Calculated properties

formula  symmetry  system  theory  result  measured
ordered Si2.5Ge0.5C2  I-4  -  PBE  transverse speed of sound in a polycrystal 6.268 km/s; elastic Debye temperature 891.8 K  -
wurtzite BeO  P63mc  +2.4% biaxial strain in the (10-10) plane  r2SCAN  volume 7.1 Å³ per atom  unstrained BeO (P63mc): volume = 6.90 Å³/atom (diffraction)